First-principles data

- TlGaTe2 (thallium gallium telluride) (space group I4/mcm), (100) facet, film thickness 4.2 Å: GLLB-SC computed minimum direct energy gap 1.864 eV
- Sr2MgWO6 (strontium magnesium tungstate) (space group I4/m), (100) facet, film thickness 11.1 Å: GGA-PBEsol computed minimum direct energy gap 1.880 eV [experimental value: bulk Sr2MgWO6 (I4/m): optical gap = 3.6 eV (onset of absorption, approximate)]
- SiSe2 (silicon diselenide) (space group I-42d): HSE06@PBE computed minimum direct energy gap 3.470 eV
- Ga2AlSb3 (gallium aluminum antimonide) (space group Imm2), (100) facet, film thickness 4.4 Å: HSE06@PBE computed minimum direct energy gap 1.919 eV
- M-type yttrium tantalate: GGA-PBEsol computed minimum direct energy gap 4.024 eV [experimental value: band gap = 5.0 eV (transmittance)]
- β-Ga2O3 (space group C2/m), (100) surface, 12.1 Å film: WC computed minimum direct energy gap 1.849 eV [experimental value: bulk Ga2O3 (β, C2/m): smallest direct gap = 4.9 eV (ARPES)]
- Hg2ZnTe3 (mercury zinc telluride) (space group Imm2), (100) facet, film thickness 9.1 Å: GGA-PBE computed minimum direct energy gap 0.836 eV
- AlN (space group F-43m), (110) surface, 7.8 Å film: HSE03 computed minimum direct energy gap 3.636 eV [experimental value: AlN (F-43m): smallest direct gap = 5.93 eV (film, spectroscopic ellipsometry)]
- BiSbTe3 (space group P2/m), isolated sheet, 3-layer: HSE computed minimum direct energy gap 0.577 eV
- In2AlAs2Sb (space group Imm2), (100) facet, film thickness 4.4 Å: HSE06+D3(BJ) computed minimum direct energy gap 2.058 eV
- orthorhombic magnesium germanium nitride: HSE06@PBE computed minimum direct energy gap 3.853 eV [experimental value: MgGeN2 (Pna21): band gap = 4.28 eV (film, optical transmittance)]
- ilmenite magnesium titanate: GGA-PBEsol computed minimum direct energy gap 3.608 eV [experimental value: band gap = 3.7 eV (geikielite)]
- YAl2N3 (space group P21/m), (100) surface, 16.7 Å film: r2SCAN+SOC (remark: doubtful: the gap is so narrow that the bands may be crossed or inverted) computed minimum direct energy gap 0.183 eV
- Cs5RbCl6 (cesium rubidium chloride) (space group P-3m1), (10-10) facet, film thickness 12.6 Å: GGA-PBEsol computed minimum direct energy gap 3.368 eV
- ordered InSe0.5S0.5 (space group P-3m1), isolated sheet, 3-layer: HSE computed minimum direct energy gap 1.792 eV
- ordered In0.2Ga0.8P (space group Imm2): GGA-PBEsol computed minimum direct energy gap 1.156 eV